{"compound": "HgZn₂S₂Se", "space_group": "Imm2", "method": "Stillinger-Weber (force field)", "lowest zone-center optical phonon frequency (negative if imaginary) [cm-1]": 64.40}
{"compound": "GaScAl₂O₆", "space_group": "I-42m", "method": "MACE-MPA-0 (machine-learned potential)", "remark": "without LO-TO splitting", "highest phonon wavenumber at q = 0 (without LO–TO splitting) [cm-1]": 1007}
{"compound": "LiAsF₆", "space_group": "R-3", "system": "(10-10) in-plane biaxial strain of +2%", "method": "CHGNet 0.3.0+D3(BJ) (machine-learned potential)", "V/N [Å3/atom]": 12.0}
{"compound": "anatase TiO2", "space_group": "I41/amd", "system": "-2.4% biaxial strain in the (001) plane", "method": "GFN1-xTB (tight binding)", "strain energy [meV per atom]": 8.079, "mean in-plane stress σ∥ (positive = tensile) [GPa]": -5.280}
{"compound": "Li₃Ge", "space_group": "Fm-3m", "method": "GGA-PBEsol", "remark": "doubtful", "a-axis lattice constant [Å]": 6.158, "⟨dNN⟩ [Å]": 2.667}
{"compound": "FeCo2Ga", "space_group": "Cmmm", "system": "+3% biaxial strain in the (001) plane", "method": "GGA-PBEsol", "a-axis lattice constant [Å]": 5.784, "b lattice parameter [Å]": 11.66, "lattice parameter c [Å]": 2.770, "volumetric mass density [g/cm3]": 8.657, "⟨dNN⟩ [Å]": 2.453, "minimum first-shell distance around Fe [Å]": 2.438}
{"compound": "beta-tin Si", "space_group": "I41/amd", "system": "+4.5% uniaxial strain along [110]", "method": "MACE-MPA-0 (machine-learned potential)", "strain energy [meV per atom]": 12.12, "uniaxial stress (tension positive) [GPa]": 5.567}
{"compound": "ordered Ge₀.₄Si₀.₆", "space_group": "R3m", "system": "(0001) in-plane biaxial strain of +2%", "method": "GFN1-xTB (tight binding)", "me* [m0]": 0.33}
{"compound": "AgCoZr₂F₁₁", "space_group": "P-1", "method": "r²SCAN", "max. atomic spin moment ms [μ_B]": 2.800}
{"compound": "ferroelectric NaNO₂", "system": "+2% strain along [010], no Poisson relaxation", "method": "PBEsol+D3", "strain energy [meV per atom]": 1.128, "uniaxial stress (tension positive) [GPa]": 1.332}
{"compound": "ordered Sn₀.₅Ge₀.₅C₄", "space_group": "R3m", "method": "GFN1-xTB (tight binding)", "lowest zone-center optical phonon frequency (negative if imaginary) [cm-1]": 79.51}
{"compound": "ZrPd₆Ge₃Si₃", "space_group": "P-6m2", "method": "GGA-PBE", "V/N [Å3/atom]": 16.1}
{"compound": "Fe2CoNi", "space_group": "Cmmm", "method": "MACE-MPA-0 (machine-learned potential)", "lowest zone-center optical phonon frequency (negative if imaginary) [cm-1]": 107.4}
{"compound": "BaSi2", "space_group": "P6/mmm", "measured": "BaSi2 (Pnma): bulk modulus = 27.9 GPa", "method": "PBE+D3(BJ)", "B0 [GPa]": 55}
{"compound": "HfSiO₄", "space_group": "P-3m1", "measured": "HfSiO4 (I41/amd): formation enthalpy = -2050 kJ/mol (powder, 298 K, drop solution calorimetry)", "method": "GGA-PBE", "heat of formation [eV per atom]": -2.80}
{"compound": "Ga₃P₂Sb", "space_group": "P3m1", "system": "using the Ga₃As₂Sb cell parameters", "method": "GGA-PBE", "density of states within about 0.2 eV of the Fermi energy [states/eV per atom]": 0.053}